Computed values

Task: estimate the GFN1-xTB (tight binding) result for GaAlP2 (space group P3m1) (remark: without LO-TO splitting).
Answer: highest Γ-point phonon frequency 370 cm^-1

Task: estimate the r²SCAN+rVV10 result for Cd2SeTe (space group Pmmn).
Answer: cell volume per atom 25.4 Å³ per atom

Task: estimate the EAM (force field) result for CoNi2Fe (space group I-4m2).
Answer: elastic stiffness coefficient c44 113.3 GPa, Poisson's ratio (Voigt–Reuss–Hill average) 0.326, polycrystalline longitudinal elastic wave velocity vl 5.316 km/s, polycrystalline transverse sound velocity 2.701 km/s and Debye temperature from elastic constants 403.5 K

Q: What does PBEsol+D4 give for trigonal tellurium?
A: The cell volume per atom is 30.8 Å³ per atom.
In experiments on Te (P3121), the volume is 34.00 Å³/atom (diffraction).